Crystal & Space group & Case & experiment & Method & Remark & Result \\
\hline
CaF2 & Fm-3m & -0.5% uniaxial strain along [001] & unstrained CaF2 (fluorite, Fm-3m): highest zone-centre phonon 320 cm⁻¹ (Raman spectroscopy) & MACE-MPA-0 (machine-learned potential) & without LO-TO splitting & highest phonon wavenumber at q = 0 (without LO–TO splitting) 293 1/cm \\
S & P3121 & - & S (orthorhombic (rhombic), Fddd): highest zone-centre phonon 473 cm⁻¹ (polycrystal, 300 K, Raman-active Ag internal mode, Raman scattering) & PBE+SOC & without LO-TO splitting & highest phonon wavenumber at q = 0 (without LO–TO splitting) 488 1/cm \\
Zn₅HgSe₆ & No. 6 & -1% biaxial strain parallel to (001) & - & DFT (PBEsol) & - & cell volume per atom 23.1 A^3/atom \\
spinel MgRh2O4 & Fd-3m & - & volume 11.08 Å³/atom (diffraction) & DFT (r2SCAN) & - & cell volume per atom 11.2 A^3/atom \\
FeNiCo₂ & No. 139 & - & - & DFT (LDA) & - & density of states N(E) averaged over approximately E_F ± 0.2 eV 0.988 states/eV per atom; mean Fermi speed 3.089 10⁵ m/s; near-E_F spin polarization -62.59 %; largest single-site spin moment (m_max) 2.473 μ_B \\
TaWSSe3 & P3m1 & - & - & DFT (r2SCAN) & - & computed energy gap 0.00 eV \\
ordered Ge₀.₅Si₀.₅O₂ & No. 5 & +3% biaxial strain parallel to (001) & - & HSE06@PBE & - & computed energy gap 6.06 eV \\
Sc2Fe3Ge5 & Ibam & - & - & DFT (PBE) & - & enthalpy of formation -0.41 eV atom⁻¹ \\
SnCdO₃ & No. 161 & - & - & SevenNet-0 (machine-learned potential) & - & enthalpy of formation -1.45 eV atom⁻¹ \\
HgNa₂I₄ & No. 82 & +2% biaxial strain parallel to (001) & - & DFT (r2SCAN) & - & unit-cell edge length a 6.935 angstrom; lattice parameter c 12.80 angstrom; ρ_calc 4.069 g cm⁻³; mean nearest-neighbour (NN) spacing 2.911 angstrom; shortest Na–X distance (X in the first shell) 3.065 angstrom; longest Na–neighbour distance in the first coordination sphere 3.104 angstrom \\
BaSrRuO4 & I4mm & -4.5% biaxial strain in the (001) plane, other dimensions held & - & SevenNet-0 (machine-learned potential) & - & strain-induced change in total energy 50.00 meV/atom; average in-plane stress (tensile positive) -14.25 GPa \\
GaIn₄ScN₆ & No. 12 & -1.6% biaxial strain parallel to (001) & - & DFT (PBEsol) & - & longest In–neighbour distance in the first coordination sphere 2.369 angstrom; perpendicular strain ε_⊥ along the (001) normal 1.585 % \\
Sr2HfTiO6 & Fm-3m & -2.4% uniaxial strain along [001] & - & SevenNet-0+D3(BJ) (machine-learned potential) & - & cell volume per atom 12.8 A^3/atom \\
HfSi₅N₈ & No. 166 & - & - & PET-OMat-S (machine-learned potential) & without LO-TO splitting & highest phonon wavenumber at q = 0 (without LO–TO splitting) 920 1/cm \\
Ir₃PtGeSi₃ & No. 6 & - & - & PET-OMat-S (machine-learned potential) & - & arithmetic mean of the Voigt and Reuss shear moduli 79.44 GPa; aggregate Young's modulus Y (VRH) 209.2 GPa \\
Ti₂ZrPb₃O₉ & No. 6 & - & - & r2SCANh & - & computed direct band gap 3.365 eV \\
NbFeCa₂O₆ & No. 38 & - & - & PET-OMat-S (machine-learned potential) & without LO-TO splitting & highest phonon wavenumber at q = 0 (without LO–TO splitting) 752 1/cm \\
In₂CdAg₂S₅ & No. 156 & - & - & PBE+D3(BJ) & - & ρ_calc 4.677 g cm⁻³; mean nearest-neighbour (NN) spacing 2.464 angstrom; unit-cell edge length a 4.085 angstrom; average first-shell bond length around the Cd site 2.496 angstrom \\
ordered Rb₁.₅K₁.₅AgO & No. 99 & - & - & PBE0 & doubtful: it includes the strain energy of another functional's geometry & total energy with respect to the P-4m2-ordered phase -0.607 meV/atom \\
rock-salt NaBr & Fm-3m & -1.2% biaxial strain in the (001) plane & unstrained NaBr (Fm-3m): density 3.16 g/cm³ (initial density of shock-compression sample) & DFT (PBE) & - & ρ_calc 3.186 g cm⁻³; mean nearest-neighbour (NN) spacing 2.975 angstrom; shortest Na–X distance (X in the first shell) 2.975 angstrom; longest Na–neighbour distance in the first coordination sphere 3.030 angstrom; perpendicular strain ε_⊥ along the (001) normal 0.618 % \\
ordered HgS₀.₅Se₀.₅ & No. 156 & - & - & DFT (PBEsol) & - & stiffness matrix element C44 12.29 GPa; Poisson's ratio (Hill) 0.377; longitudinal wave speed c_L in a polycrystal 3.084 km s⁻¹; transverse elastic wave velocity in the polycrystal 1.369 km s⁻¹; Debye temperature derived from elastic moduli 152.8 K \\
TiZrHfN₃ & No. 156 & -3% biaxial strain parallel to (0001) & - & PET-MAD-S 1.6 (machine-learned potential) & - & cell volume per atom 10.8 A^3/atom \\
2H-GaSb & - & +2% biaxial strain parallel to (10-10) & - & DFT (LDA) & - & cell volume per atom 28.8 A^3/atom \\
ordered In₀.₅Al₀.₅As₀.₇₅Sb₀.₂₅ & No. 6 & - & - & PET-MAD-S 1.6 (machine-learned potential) & - & enthalpy of formation -0.41 eV atom⁻¹ \\